Computed values

| Compound | Space group | System | measured | Functional | Remark | Workfunction [eV] |
|---|---|---|---|---|---|---|
| ordered RuGe$_{0.5}$Si$_{0.5}$ | No. 4 | (001) slab, 14.3 Å thick layer | - | DFT (LDA) | - | 4.7 |
| Co2Si | Pnma | (100) surface, 4.9 Å film | - | DFT-PBE | - | 4.6 |
| MoSTe | No. 156 | 2D sheet, thickness of 4 layers | - | PBE+D3(BJ) | doubtful | 5.1 |
| ordered CoGe$_{0.4}$Si$_{0.6}$ | No. 123 | (101) slab, 10.8 Å thick layer | - | DFT-r2SCAN | doubtful | 4.9 |
| niobium monoboride | - | (001) slab, roughly 8 Å in thickness, outermost Nb sites occupied by Mo | - | DFT-PBE | - | 4.0 |
| germanium diselenide | No. 164 | 2D sheet, thickness of 4 layers | - | rev-vdW-DF2 | - | 5.8 |
| B27 titanium monosilicide | - | (001) slab, 7.5 Å thick layer | - | DFT-PBE | - | 4.1 |
| MnP-type PdSi | Pnma | (100) surface, 16.6 Å film | - | DFT-PBEsol | - | 5.0 |
| ZnPb | No. 221 | (110) slab, 15.5 Å thick layer | - | DFT-PBE | - | 4.0 |
| rock-salt HfC | Fm-3m | (001) surface, 9.3 Å film | HfC (Fm-3m): work function 4 eV | DFT-PBE | - | 4.0 |
| ordered Ta$_{0.5}$Nb$_{0.5}$N | No. 164 | (10$\bar{1}$0) slab, 10.0 Å thick layer | - | vdW-DF-cx | - | 4.4 |
| tantalum nitride | No. 194 | (10$\bar{1}$0) slab, 7.7 Å thick layer | TaN (phase not stated): work function 4.3 eV (film, approximate, gate metal) | AM05 | - | 3.4 |
| bulk Janus 3R-MoSSe | - | 2D sheet, thickness of 4 layers | - | PBE+D3(BJ) | doubtful | 5.7 |
| CdI2-type titanium ditelluride | - | 2D sheet, thickness of 4 layers | TiTe2 (1T-CdI2 type, P-3m1): work function 5.5 eV ((001) face, very-low-energy electron diffraction) | DFT-PBE | - | 4.8 |
| B2 CoAl | Pm-3m | (110) surface, 16.1 Å film | - | DFT-PBE | - | 4.9 |
| V2WC3 | P-62c | (10-10) surface, 8.5 Å film | - | DFT-PBE | - | 4.1 |